Computed values

DFT (r2SCAN) run on BaO in P63/mmc, at 6 GPa (remark: without LO-TO splitting) finished: highest zone-center phonon frequency = 295 cm-1; vs expt.: BaO (Fm-3m) at ambient pressure: highest zone-centre phonon = 146 cm⁻¹ (infrared TO mode)
AM05 run on orthorhombic AlScN2 in Pmmn, [100] axis strained uniaxially by +3% finished: theoretical band gap = 0.82 eV